Simulation summary

Compound	Space group	System	Method	Remark	Result	experiment
B5N2P2As	R3m	-	DFT-PBEsol	-	computed band gap 0.00 eV	-
Cs$_2$KH$_6$N$_3$	Cm	-	mTASK	-	electron effective mass 0.51 m_e	-
V$_2$Ni$_2$PtPd	Pmm2	-	DFT-PBEsol	-	density of states within about 0.2 eV of the Fermi level 0.830 states/eV per atom	-
MoO$_3$	P6$_3$	-	DFT-PBEsol	without LO-TO splitting	highest zone-center phonon 967 cm-1	MoO3 (Pnma): highest zone-centre phonon = 1004 cm⁻¹ (298 K, b_u Mo-O stretch, infrared)
In$_3$Al$_4$Sb$_7$	R3m	-	PET-OMAD-S (machine-learned potential)	-	volume 31.4 Å³/atom	-
TiNBr	R-3m	uniaxial [11-20] strain of -2%	optB88-vdW	-	computed band gap 0.55 eV	-
YAuCu	I4mm	-	DFT-HSE06	-	formation energy -0.58 eV/atom	-
KNaIn$_2$I$_3$Br	Pm	-	DFT-r2SCAN	-	computed band gap 2.59 eV	-
GaIn$_3$As$_2$PSb	Pm	-	PET-OMat-S (machine-learned potential)	-	transverse speed of sound in a polycrystal 2.188 km/s; elastic Debye temperature 236.0 K	-
Ta$_4$AuIn$_3$	P4/mmm	-	DFT (LDA)	-	density of states within about 0.2 eV of the Fermi level 0.555 states/eV per atom	-
ZrPd3Si2	P6/mmm	-	HISS	-	computed band gap 0.00 eV	-
ZrNi$_2$In$_3$	P6/mmm	-	DFT-PBEsol	-	volume 18.0 Å³/atom	-
Ba4SbTe2I	I4/mmm	-	DFT-PBEsol	-	hole mass (harmonic mean over directions) 0.337 m_e; shear modulus (Hill average) 15.87 GPa; Young's modulus (Hill average) 40.18 GPa; elastic constant C11 74.55 GPa; elastic constant C12 7.49 GPa	-
LiSrAs	P4/nmm	-	PET-OMat-S (machine-learned potential)	-	bulk modulus 39 GPa	-
Be5CdTe6	P31m	-	PBEsol+D3(BJ)+U+SOC	doubtful	electron effective mass 0.67 m_e	-
SiO$_2$	Pnma	-	MACE-MPA-0+D3(BJ) (machine-learned potential)	-	volume 8.5 Å³/atom	SiO2 (P3121): volume = 12.56 Å³/atom (diffraction)
PdNi$_2$Al	P4/mmm	2.5 GPa	DFT-r2SCAN	-	volume 12.1 Å³/atom	-
CoZn	Pm-3m	-	DFT (LDA)	doubtful	magnetic moment 0.25 μB/atom	-
Ba$_2$SCl$_2$	P-3m1	-	r2SCAN+D3(BJ)	without LO-TO splitting	highest zone-center phonon 194 cm-1	-
BaMgAl$_2$Ga	F222	-	DFT-r2SCAN	-	volume 24.8 Å³/atom	-
CrSe$_2$	P-3m1	-	DFT (LDA)	-	density of states within about 0.4 eV of the Fermi level 0.631 states/eV per atom; spin polarisation near the Fermi level 69.25 %; largest spin moment on one atom 2.809 μB	-
Al4N3P	P3m1	-	DFT-PBEsol	-	lowest optical phonon at the zone centre (negative if imaginary) 98.43 cm⁻¹	-
zinc-blende CdS	F-43m	uniaxial [001] strain of +0.5%	DFT-PBEsol	-	energy relative to the unstrained cell 0.043 meV/atom; uniaxial stress, positive in tension 0.119 GPa	-
AuSeH	P-1	-	rVV10	doubtful: it relaxed to a cell whose proportions differ from the given one's by over 8%	formation energy 0.00 eV/atom	-